{"formula": "CHf₅N₄", "sg": "No. 166", "case": "-1.6% biaxial strain in the (0001) plane", "xc": "PBE", "DOS within ~0.2 eV of EF [states/eV per atom]": 0.273, "energy relative to the unstrained structure [meV/atom]": 9.607, "mean in-plane stress σ∥ (positive = tensile) [GPa]": -8.077}
{"formula": "SrFeOTe", "sg": "Cmcm", "xc": "PBE+U", "DOS within ~0.2 eV of EF [states/eV per atom]": 0.065, "spin polarisation near the Fermi level [%]": -19.29, "maximum atom-resolved spin moment [Bohr magnetons]": 3.547}
{"formula": "B2 AlCo", "sg": "No. 221", "xc": "vdW-DF-cx", "DOS within ~0.2 eV of EF [states/eV per atom]": 0.409}
{"formula": "Co₂Ru₂TaTi", "sg": "No. 44", "xc": "PBEsol", "DOS within ~0.2 eV of EF [states/eV per atom]": 1.201}
{"formula": "LiS₆W₃", "sg": "No. 164", "xc": "GFN1-xTB (tight binding)", "DOS within ~0.2 eV of EF [states/eV per atom]": 0.473, "polycrystalline shear modulus in the Voigt-Reuss-Hill approximation [GPa]": 42.37, "VRH Young's modulus [GPa]": 106.5, "C11 [GPa]": 173.1, "C12 [GPa]": 41.05, "C13 [GPa]": 38.77}
{"formula": "CaHf₂MgP₄", "sg": "No. 123", "case": "+4.5% shear strain between [110] and [001]", "xc": "PBE", "DOS within ~0.2 eV of EF [states/eV per atom]": 0.235, "energy relative to the unstrained structure [meV/atom]": 5.391, "shear stress τ [GPa]": 2.010}
{"formula": "Ge₄TaTi", "sg": "No. 22", "case": "+0.5% biaxial strain in the (100) plane", "xc": "PBE", "DOS within ~0.2 eV of EF [states/eV per atom]": 0.351, "energy relative to the unstrained structure [meV/atom]": 0.684, "mean in-plane stress σ∥ (positive = tensile) [GPa]": 1.475}
{"formula": "IrLu₂Ni", "sg": "No. 225", "xc": "PBEsol", "DOS within ~0.2 eV of EF [states/eV per atom]": 0.487, "average electron speed at the Fermi level [10⁵ m/s]": 6.412}
{"formula": "C₅Ta₄Zr", "sg": "No. 12", "case": "+2.4% biaxial strain in the (001) plane, other dimensions held", "xc": "LDA", "DOS within ~0.2 eV of EF [states/eV per atom]": 0.309}
{"formula": "L10 FePt", "sg": "No. 123", "xc": "LDA", "DOS within ~0.2 eV of EF [states/eV per atom]": 0.702, "average electron speed at the Fermi level [10⁵ m/s]": 4.817, "spin polarisation near the Fermi level [%]": -38.94, "maximum atom-resolved spin moment [Bohr magnetons]": 2.813, "observed": "ordered moment 2.8 μB (for Fe, by neutron diffraction, on a bulk sample)"}
{"formula": "AlNPSb", "sg": "No. 160", "xc": "PBEsol", "DOS within ~0.2 eV of EF [states/eV per atom]": 0.230, "average electron speed at the Fermi level [10⁵ m/s]": 12.55}
{"formula": "HfTiN2", "sg": "P4/mmm", "case": "+2% biaxial strain in the (001) plane, other dimensions held", "xc": "LAK", "DOS within ~0.2 eV of EF [states/eV per atom]": 0.441, "average electron speed at the Fermi level [10⁵ m/s]": 6.995, "mean in-plane stress σ∥ (positive = tensile) [GPa]": 11.97}